First-principles data

DFT (PBEsol) gives Ga4AlN4P (#44) a density of states within about 0.4 eV of the Fermi energy of 0.060 states/eV per atom.
PET-OMat-S (machine-learned potential) gives Pt2Cu (#194) a V/N of 14.5 Å^3/atom.
optB88-vdW gives a neutral Se-site vacancy (site 5 of 5) in ordered W0.4Mo0.6SSe (#8) (calculated in a cell of 30 atoms) a calculated largest energy gap near the Fermi level of 0.452 eV and a calculated HOMO-LUMO energy gap ΔE_HL of 0.452 eV.
optB88-vdW predicts that a neutral Si-site vacancy (next to 3 Ge and 1 Sn) in ordered Sn0.4Si0.2Ge0.4 (#1) (calculated in a cell of 30 atoms) has a density of states within about 0.4 eV of the Fermi energy of 0.213 states/eV per atom.
sX-LDA gives a (100) slab of ScAlGe (#63) (film thickness 9.8 Å) a calculated bandgap energy of 0.00 eV.
r2SCAN meta-GGA predicts that a Cd dopant on an In site (site 3 of 3) in ordered In0.75Al0.25P0.5Sb0.5 (#6) (1 in every 12 substituted) has an a-axis length of 6.145 Å, a lattice parameter b of 4.222 Å, a lattice constant c of 8.727 Å, a ⟨d⟩ from the doped site to its 4 NNs of 2.723 Å and a volumetric strain based on volume per atom of -0.588 %.
r2SCAN meta-GGA predicts that ordered Mg0.25Hg0.25Zn0.5Te0.5Se0.5 (#5) has a conduction-band effective mass of 0.12 m_e.
DFT-LDA predicts that Zn substituting for In (next to 4 As) in In5As3S3 (Pm) (1 in 15) has a calculated HOMO-LUMO energy gap ΔE_HL of 0.000 eV.
DFT-LDA gives a neutral Si-on-Co antisite defect (6-fold site) in Zr4Co7Ge3Si3 (#160) (calculated in a cell of 34 atoms) a density of states within about 0.4 eV of the Fermi energy of 0.650 states/eV per atom.
HSE06 hybrid DFT gives a Sn dopant on a Si site (9-fold site) in BaRh6Si4 (#187) (25% Sn doping) a density of states within about 0.4 eV of the Fermi energy of 0.243 states/eV per atom.
DFT (PBEsol) predicts that a (100) slab of Ta5Co (#12) (film thickness 9.6 Å) has a nearest-neighbor distance averaged over all atoms of 2.650 Å, a film thickness (nucleus to nucleus) of 7.656 Å and a shortest interatomic distance of 2.593 Å.
r2SCAN meta-GGA predicts that a neutral Mn-site vacancy in Ta2MnSe4 (#2) (calculated in a cell of 28 atoms) has a density of states within about 0.4 eV of the Fermi energy of 0.353 states/eV per atom, a spin polarization near the Fermi level of 11.96 %, a net spin magnetization integrated over the cell of 4.502 Bohr magnetons and a largest atomic spin magnetic moment of 4.164 Bohr magnetons.
DFT (PBEsol) predicts that a (110) slab of Sc2RuPd (#123) (film thickness 6.8 Å) has a WF of 4.13 eV.
r2SCAN meta-GGA predicts that a neutral Sc-site vacancy in MgSc2Pd3 (#123) (calculated in a cell of 24 atoms) has a density of states within about 0.4 eV of the Fermi energy of 0.526 states/eV per atom.
DD-PBE0 gives ZrCl2 (#42) a calculated bandgap energy of 1.28 eV.
r2SCAN meta-GGA predicts that the (001) surface of KBr3 (P-1) (21.0 Å film) has an electron affinity χ of 4.45 eV.
DFT-LDA gives the (110) surface of ZrNbMn2 (Fm-3m) (8.7 Å film) (remark: doubtful: the result may owe much to the strain of another method's geometry) a largest atomic spin magnetic moment of 2.237 Bohr magnetons.
DFT-LDA gives ordered Sc3In0.5Ga0.5 (#123) (remark: doubtful: the average over energy may be far from the value at the Fermi level itself, and can even change the other way) a density of states within about 0.4 eV of the Fermi energy of 1.398 states/eV per atom.
HSE06 hybrid DFT gives a (100) slab of GdCuS2 (#14) (film thickness 12.5 Å) an electron affinity χ of 3.11 eV.
DFT (PBEsol) predicts that SrMg5Sn2O (#8) has a density of states within about 0.4 eV of the Fermi energy of 0.304 states/eV per atom, a Hill-averaged shear modulus G_H of 10.13 GPa, an isotropic Young's modulus in the Voigt–Reuss–Hill (VRH) scheme of 28.35 GPa, a maximum zone-centre vibrational frequency of the computational cell of 317.9 1/cm, a mixing enthalpy with respect to P-3m1 Sr6Sn2O and P-3m1 Mg6Sn2O of 41.77 meV per atom and a VRH Poisson's ratio of 0.399.
r2SCAN meta-GGA predicts that a Cd dopant on a Cu site in LaCu2O4 (#88) (1 in every 8 substituted) has an a-axis length of 5.926 Å, a lattice constant c of 9.841 Å, a ⟨d⟩ from the doped site to its 4 NNs of 2.192 Å and a volumetric strain based on volume per atom of 2.580 %.
HSE12s gives the (100) surface of LaIrSn3 (I4mm) (9.5 Å film) a WF of 4.19 eV.
DFT (PBEsol) predicts that Fe10Si (#12) has a V/N of 10.8 Å^3/atom.
DFT-LDA gives a Mn dopant on a Ti site in Ti2NbSi2 (#127) (1 in every 12 substituted) a density of states within about 0.4 eV of the Fermi energy of 0.549 states/eV per atom, a spin polarization near the Fermi level of 7.03 %, a net spin magnetization integrated over the cell of 1.548 Bohr magnetons and a largest atomic spin magnetic moment of 2.006 Bohr magnetons.
DFT (PBEsol) predicts that a (10-10) slab of In2GaAs2Sb (#164) (film thickness 3.4 Å) has a WF of 4.36 eV.
SevenNet-l3i5 (machine-learned potential) predicts that a Cl dopant on a S site (next to 3 Cd) in PbCd3S4 (#8) (1 in every 16 substituted) has a substitution energy E_sub of -0.47 eV.
optB88-vdW predicts that the (001) surface of Ag8Al (I4/mmm) (8.1 Å film) has a WF of 4.34 eV.
HSE06 hybrid DFT gives Rh substituting for Ir (site 2 of 3) in W2Ir5Pt (Amm2) (1 in 20) a substitution energy E_sub of -0.09 eV.
DFT (PBEsol) predicts that MnNi3Ga (C2/c) has a magnetic moment of 0.72 μB/atom.
HSE06 hybrid DFT gives a (10-10) slab of Sn3BiTe4 (#166) (film thickness 5.3 Å) a WF of 3.84 eV.
LAK gives scheelite-type CaMoO4 a calculated min. direct gap of 3.850 eV. Measurements on it find a band gap of 4.5 eV (tetragonal scheelite, single crystal, optical absorption).
HSE06 hybrid DFT predicts that B substituting for N (next to 4 Ti and 2 Zr) in ZrTi3N4 (I4/mmm) (1 in 16) has a density of states within about 0.4 eV of the Fermi energy of 0.276 states/eV per atom.